Computed values

* In3Rh2, film with its surfaces parallel to the (0001) planes, approximately 11 Å thick, with Cd on the outermost In sites: DFT (PBEsol) calculated bandgap energy 0.00 eV
* SnInCu (101) [#131], 3.6 Å thick film: HSE12 calculated bandgap energy 0.00 eV
* Si3Ge2Sn (100) [#119], H-capped slab of thickness 6.0 Å: HISS calculated bandgap energy 1.89 eV
* YB2C [Pbam], (100) surface, 6.7 Å film: DFT (PBEsol) calculated bandgap energy 0.00 eV
* Pb2FeTaO6 [I4/m], (100) surface, 8.4 Å film: r2SCAN+rVV10 (remark: not the ground state) calculated bandgap energy 0.86 eV
* ordered Mg0.5Zn0.5O (100) [#59], 9.0 Å thick film: HSE06 hybrid DFT calculated bandgap energy 2.42 eV [expt.: Mg0.5Zn0.5O (alloy, P63mc): band gap 4.5 eV (film)]
* Al3Cu2PtZr3 (10-10) [#189], 17.0 Å thick film: HSE06 hybrid DFT calculated bandgap energy 0.00 eV
* At2Br [#5]: HSE06+D3(BJ) calculated bandgap energy 1.58 eV